DFT results

r²SCAN+rVV10 gives C15 NbCr2 (Fd-3m) an electronic DOS in a window of about ±0.4 eV centered on the Fermi energy of 1.018 states/eV per atom.

PBEsol gives MgAu2Se4 (I41/a) a lowest Γ-point phonon frequency excluding acoustic modes (imaginary reported as negative) of 52.40 1/cm.

r²SCAN+SOC gives CdHgSe2 (P4/mmm) (remark: doubtful) an energy relative to the composition-weighted average of CdSe and HgSe in their Fm-3m forms of 5.424 meV atom⁻¹.

PBEsol predicts that NbPt3 (P6_3/mmc) has a stiffness matrix element C33 of 449.3 GPa, a stiffness matrix element C44 of 75.34 GPa, a Poisson's ratio (Voigt–Reuss–Hill average) of 0.329, a vL (polycrystal) of 4.833 km/s, a polycrystalline transverse sound velocity of 2.438 km/s and a Debye temperature ΘD from the average sound velocity of 327.1 K.

HSE06+BSE predicts that PNO (I2_12_12_1) (-2% biaxial strain parallel to (010)) has a ground-state direct-exciton binding energy of 0.975 eV, an E_opt (first bright exciton) of 6.187 eV and a refractive index at 589 nm including excitonic effects of 1.885.

HSE12s gives Ti6SiSn2 (P-62m) a V/N of 17.6 Å3/atom.

r²SCAN+rVV10 predicts that CoSb2 (I4/mcm) has an electronic DOS in a window of about ±0.2 eV centered on the Fermi energy of 0.834 states/eV per atom.

HSE06+D3 predicts that TlCl2Br (Cm) (P = 3 GPa) has a calculated band gap of 2.94 eV.

MACE-MPA-0 (machine-learned potential) predicts that Sc2Zr2Ag (I4/mmm) has a bulk modulus B of 70 GPa.

HSE06 predicts that Mg4IrRhSn2 (P-6m2) (remark: doubtful: it includes the strain energy of another functional's geometry) has a formation energy of -0.53 eV/atom.

PET-MAD-S 1.6+D3(BJ) (machine-learned potential) gives AlRhF6 (R-3) a lowest Γ-point phonon frequency excluding acoustic modes (imaginary reported as negative) of 178.8 1/cm.

r²SCAN+D3(BJ) gives InGaS2 (R3m) a V/N of 23.9 Å3/atom.

PBEsol predicts that B1 NaF (+1.5% biaxial strain parallel to (111)) (remark: doubtful; without LO-TO splitting) has a highest optical phonon frequency at Γ of 240 1/cm. As measured, unstrained NaF (Fm-3m) has a highest zone-centre phonon of 250.5 cm⁻¹.

LDA predicts that AgBiSF2 (Cmcm) (remark: doubtful: it relaxed to a cell whose proportions differ from the given one's by over 8%) has a formation energy of -1.35 eV/atom.

rev-vdW-DF2 predicts that CaPtZn2 (P4/mmm) (remark: without LO-TO splitting) has a highest optical phonon frequency at Γ of 254 1/cm.

HISS+SOC predicts that Pb3Sb2S4Te2 (R-3m) has a calculated Eg (direct) of 0.350 eV.

LDA gives Zr3NiN (Cmcm) (remark: doubtful: it includes the strain energy of another functional's geometry) a formation energy of -1.16 eV/atom.

r²SCAN predicts that In2Ga2P3As (R3m) (remark: without LO-TO splitting) has a highest optical phonon frequency at Γ of 368 1/cm.

WC predicts that PtAgCu6 (P4/mmm) has an electronic DOS in a window of about ±0.2 eV centered on the Fermi energy of 0.273 states/eV per atom.

HSE06 predicts that KRbLaYTe4 (P2/m) ((001)-plane biaxial strain: +1.6%, cell clamped out of plane) (remark: without LO-TO splitting) has a highest optical phonon frequency at Γ of 159 1/cm.

PBEsol predicts that monoclinic ZrO2 (-2.4% uniaxial strain parallel to [010]) has a strain energy of 4.616 meV atom⁻¹ and a stress along the uniaxial loading direction (positive for tension) of -5.028 GPa.

SevenNet-0 (machine-learned potential) gives Cd2HgSSe2 (P3m1) a lowest Γ-point phonon frequency excluding acoustic modes (imaginary reported as negative) of 26.64 1/cm.

HSE06 gives HgZn2CdSSe3 (Cm) (+0.75% biaxial strain in the (001) plane) a calculated band gap of 1.31 eV.

r²SCAN gives BaSrCa2P2O (I4mm) (+1% uniaxial strain parallel to [001]) a lowest Γ-point phonon frequency excluding acoustic modes (imaginary reported as negative) of 81.66 1/cm.

SevenNet-0 (machine-learned potential) predicts that CsLuS2O8 (P-3m1) has a lowest Γ-point phonon frequency excluding acoustic modes (imaginary reported as negative) of -36.67 1/cm.

BLYP gives HgZn3Se2Te2 (P3m1) a calculated band gap of 0.00 eV.

r²SCAN predicts that CaPdGaGe (R3m) has a calculated band gap of 0.00 eV.

PBEsol predicts that LaNi2Al3 (P6/mmm) has an intrinsic resistivity at 300 K of 26.7 μΩ cm.

r²SCAN gives RbAgSc2S4 (P-6m2) an orientationally averaged electronic relative permittivity εr,∞ of 6.152, a directionally averaged long-wavelength refractive index of 2.480 and an optical birefringence (extraordinary minus ordinary) of -0.261.

r²SCAN gives CuGe2P3 (Cm) a lattice constant a of 6.566 Å, a cell parameter along the b axis of 11.30 Å, a lattice parameter c of 3.783 Å, a ρ of 4.366 g/cm³, a mean NN distance of 2.270 Å and a Cu–neighbour distance averaged over the 4 closest atoms of 2.254 Å. When CuGe2P3 (phase not stated) is measured, the density is 4.318 g/cm³.

HSE06 predicts that TaPt2 (Cmcm) (+1.5% uniaxial strain along [100], other dimensions held) has an electronic DOS in a window of about ±0.2 eV centered on the Fermi energy of 0.281 states/eV per atom, a strain energy of 5.054 meV atom⁻¹ and a stress along the uniaxial loading direction (positive for tension) of 6.644 GPa.

r²SCAN predicts that Al2Pt (I4/mcm) has a bulk resistivity × MFP, c direction of 12.48 10⁻¹⁶ Ω m².